quaternary Heusler VMnCoAl (F-43m): theory against experiment

Lattice constant a: calculated: DFT (PBE) 5.733 Å | expt.: 5.804 Å (Y structure, powder, 300 K, XRD Rietveld refinement); 5.805 Å (powder, room-temperature XRD refinement)